Computed values

ordered Ga0.5Al0.5As (space group #8), neutral aluminum-on-gallium antisite (AlGa) (site 1 of 2), 32-atom simulation cell, with respect to the elemental phases by PBEsol => formation enthalpy -0.3 eV
Cr2Si2Te5S, 2D slab by HSE06 (remark: doubtful) => ionisation energy 5.6 eV
GeSe, 2D slab by HSE06 => ionisation energy 4.8 eV
LiCaAlF6 (space group P312) by PBEsol => atomic volume 12 Å^3/atom; vs measured: LiCaAlF6 (P-31c): volume 11.63 Å³/atom (diffraction)
CsLiTeO4 (space group I-4), (100) surface, 9.1 Å film by HSE06@PBE => conduction band minimum below the vacuum level 3.7 eV
BiPd (space group P63/mmc), Sb substituting for Bi, 25% Sb by vdW-DF-cx => mean density of states in a window of roughly ±0.4 eV centred on EF 0.472 states/eV per atom
1T-SnSe2 (space group P-3m1), sheet, 3 layers by HSEsol => conduction band minimum below the vacuum level 5.3 eV; vs measured: SnSe2 (P-3m1): electron affinity 5.18 eV (n-type)
Mg4InSb (space group #166) by MACE-MPA-0 (machine-learned potential) => C44 14.68 GPa, Poisson's ratio (Voigt–Reuss–Hill average) 0.335, speed of sound (longitudinal, polycrystalline) 4.096 km/s, aggregate shear-wave velocity VS 2.042 km/s, elastic Debye temperature θD 229.1 K
TiCu2Al (space group P4mm) by PBE => bulk modulus B 126 GPa
Li3Sb (space group P63/mmc), Mg substituting for Li (9-fold site), 1.85% Mg by LDA => lattice parameter a 4.567 Å, lattice parameter c 8.108 Å, mean distance between the dopant and its 9 nearest neighbours 2.960 Å, volume change per atom -0.001 %
3C-SiC, aluminum-on-silicon substitution (AlSi), substitution level 1/16 by PBEsol => substitutional energy 1.8 eV
(0 1 0)-oriented IrPtGeSi surface (space group #11), thickness t = 3.6 Å by PBEsol => calculated electronic band gap 0.0 eV
layered hexagonal AlN (space group P63/mmc), (10-10) surface, 11.5 Å film by PBE+D3(BJ) (remark: doubtful: it includes the strain energy of another functional's geometry) => surface energy per unit area 2.3 J/m^2
CdZnSiO4 (space group I212121) by PBEsol => atomic volume 12 Å^3/atom
(1 1 0)-oriented NbRu2Al surface (space group #123), thickness t = 4.3 Å by LDA => WF 4.8 eV
Ge5STe4 (space group Cm), (010) surface, 4.2 Å film by PBE => average nearest-neighbor distance 2.691 Å, vertical distance between the film's topmost and bottommost nuclei 2.337 Å, shortest nearest-neighbor distance 2.423 Å
(1 1 0)-oriented B2 NiAl surface (space group #221), thickness t = 8.1 Å by PW91 => mean density of states in a window of roughly ±0.2 eV centred on EF 0.493 states/eV per atom
(0 0 1)-oriented rock salt ScN surface, thickness t = 20.3 Å by HSE03 => calculated electronic band gap 0.7 eV; vs measured: bulk ScN (Fm-3m): band gap 0.9 eV
YGa2N3 (space group #156), neutral yttrium-site vacancy (VY), simulation box of 24 atoms by r²SCAN => average outward breathing displacement of the defect's nearest neighbours -0.031 Å, largest atomic shift in the host crystal 1.619 Å
(1 1 0)-oriented chalcopyrite CdGeAs2 surface (space group #122), thickness t = 4.2 Å by PBEsol => surface energy per unit area 0.5 J/m^2
Hf4C3N (space group #166), zirconium-on-hafnium substitution (ZrHf) (next to 6 C), 25% Zr substitution by PBE => lattice parameter a 3.283 Å, lattice parameter c 32.12 Å, mean distance between the dopant and its 6 nearest neighbours 2.354 Å, volume change per atom 1.076 %
Hf2Sn2Se3S5 (space group #8) by MACE-MPA-0+D3(BJ) (machine-learned potential) => arithmetic mean of the Voigt and Reuss shear moduli 21.54 GPa, VRH Young's modulus 53.92 GPa, max. Γ phonon freq. (computed cell) 312.9 1/cm, mixing energy relative to HfSnS4 and HfSnSe4 in the P3m1 structure -6.588 meV/atom, Poisson's ratio (Voigt–Reuss–Hill average) 0.251
(1 0 0)-oriented KMnP surface (space group #129), thickness t = 3.8 Å by PBE (remark: not the ground state) => WF 3.3 eV
ordered Si2.5Ge0.5C2 (space group #119), phosphorus-on-carbon substitution (PC) (site 1 of 2), 25% P substitution by rev-vdW-DF2 => mean density of states in a window of roughly ±0.4 eV centred on EF 0.109 states/eV per atom
ordered Sn0.25Si0.75C (space group #156), scandium-on-tin substitution (ScSn), (0001) biaxial strain ε∥ = +1.5% (ordered-cell indexing), 1 of 4 sublattice sites by LDA (remark: doubtful: the moment doesn't fit the electron count, so bands are partly filled on this k-mesh) => net spin magnetisation per cell 0.582 Bohr magnetons, maximum site-projected spin moment 0.068 Bohr magnetons
LiGaSe2 (space group #160), neutral gallium-site vacancy (VGa), simulation box of 28 atoms by PBE => average outward breathing displacement of the defect's nearest neighbours -0.309 Å, largest atomic shift in the host crystal 1.386 Å
(1 1 0)-oriented WP surface (space group #109), thickness t = 6.8 Å by PBE => mean density of states in a window of roughly ±0.2 eV centred on EF 0.755 states/eV per atom
TaSiAs (space group #129) by PBEsol => lattice parameter a 3.482 Å, lattice parameter c 7.858 Å, volumetric mass density 9.901 g cm⁻³, average nearest-neighbor distance 2.598 Å, shortest nearest-neighbor distance 2.462 Å; vs measured: a = 3.499, c = 7.857 Å (diffraction)
TiSnS4 (space group #12) by rev-vdW-DF2 => atomic volume 21 Å^3/atom
LaYC2I2 (space group #8), 2D slab, 2 layers thick by PBE+D3(BJ) => mean density of states in a window of roughly ±0.2 eV centred on EF 0.295 states/eV per atom
Zr2SnGeO8 (space group #121) by PBEsol (remark: doubtful: it includes the strain energy of another functional's geometry) => E_form -2.6 eV/atom
ZrMoTe4 (space group #11), neutral tellurium-site vacancy (VTe) (site 4 of 4), 24-atom simulation cell, with respect to the elemental phases by rVV10 => formation enthalpy 1.9 eV